Within QSGW with the vertex, zinc-blende GaSb (F-43m) is found to have a bandgap Eg (QSGW + vertex) of 1.06 eV and a minimum direct band gap from QSGW with vertex corrections of 1.06 eV. In experiments on it, the band gap is 0.68 eV (sphalerite, 298 K) and the band gap is 0.81 eV (zincblende, 4 K).
Pb2Sb2O7 (Ima2) was studied in QSGW with the vertex, where its bandgap Eg (QSGW + vertex) equals 4.22 eV and its minimum direct band gap from QSGW with vertex corrections equals 4.55 eV.
Within QSGW with the vertex, chalcopyrite AgAlS2 (I-42d) is found to have a bandgap Eg (QSGW + vertex) of 3.71 eV and a minimum direct band gap from QSGW with vertex corrections of 3.71 eV. Measurements on AgAlS2 (I-42d) find a band gap of 3.19 eV (single crystal, 300 K, thermoreflectance) and a band gap of 3.19 eV (the energy of the direct band-edge exciton, at 300 K, by thermoreflectance spectroscopy, on a single crystal).
Al1 Ge1 Te3 (P-31m) was studied in QSGW with the vertex, where its bandgap Eg (QSGW + vertex) equals 2.15 eV and its minimum direct band gap from QSGW with vertex corrections equals 2.21 eV.
Ba1 Ga2 S6 Si1 (P1) was studied in QSGW with the vertex, where its bandgap Eg (QSGW + vertex) equals 4.67 eV and its minimum direct band gap from QSGW with vertex corrections equals 4.79 eV. Experimentally, Ba1 Ga2 S6 Si1 (alloy, R3) has a band gap of 3.75 eV. Experimentally, Ba1 Ga2 S6 Si1 (trigonal, R3) has a band gap of 3.75 eV.
the lead titanium oxide PbTi2O6 (C2/m) was studied in QSGW with the vertex, where its bandgap Eg (QSGW + vertex) equals 3.26 eV and its minimum direct band gap from QSGW with vertex corrections equals 3.61 eV.
orthorhombic perovskite SrZrO3 (Pnma) was studied in QSGW with the vertex, where its bandgap Eg (QSGW + vertex) equals 6.82 eV and its minimum direct band gap from QSGW with vertex corrections equals 6.87 eV.
Within QSGW with the vertex, Cs1 I1 O3 (R3m) is found to have a bandgap Eg (QSGW + vertex) of 6.03 eV and a minimum direct band gap from QSGW with vertex corrections of 6.03 eV. When it is measured, the band gap is 4.2 eV (powder).
Within QSGW with the vertex, Mg3ZnS4 (P-43m) is found to have a bandgap Eg (QSGW + vertex) of 5.06 eV and a minimum direct band gap from QSGW with vertex corrections of 5.06 eV.
α-Sb2Te3 was studied in QSGW with the vertex, where its bandgap Eg (QSGW + vertex) equals 0.52 eV and its minimum direct band gap from QSGW with vertex corrections equals 0.52 eV. In experiments on it, the band gap is 0.3 eV (rhombohedral).
the barium yttrium oxide Ba3Y2O6 (I4/mmm) was studied in QSGW with the vertex, where its bandgap Eg (QSGW + vertex) equals 5.50 eV and its minimum direct band gap from QSGW with vertex corrections equals 5.50 eV.
InVO4 (Cmcm) was studied in QSGW with the vertex, where its bandgap Eg (QSGW + vertex) equals 5.86 eV and its minimum direct band gap from QSGW with vertex corrections equals 5.89 eV.
HfSeS (P3m1) was studied in QSGW with the vertex, where its bandgap Eg (QSGW + vertex) equals 1.81 eV and its minimum direct band gap from QSGW with vertex corrections equals 2.85 eV.
the lithium indium telluride LiInTe2 (I-42d) was studied in QSGW with the vertex, where its bandgap Eg (QSGW + vertex) equals 2.99 eV and its minimum direct band gap from QSGW with vertex corrections equals 2.99 eV. Experiment gives it a band gap of 1.5 eV (tetragonal, direct) and a band gap of 1.46 eV (chalcopyrite).
Within QSGW with the vertex, MgIn2GeN4 (Pc) is found to have a bandgap Eg (QSGW + vertex) of 2.76 eV and a minimum direct band gap from QSGW with vertex corrections of 2.76 eV.
ordered Mg0.25Zn0.75S (P-43m) was studied in QSGW with the vertex, where its bandgap Eg (QSGW + vertex) equals 4.32 eV and its minimum direct band gap from QSGW with vertex corrections equals 4.32 eV. Experiment gives Mg0.25Zn0.75S (alloy, P63mc) a band gap of 3.95 eV (film, 300 K, optical transmission).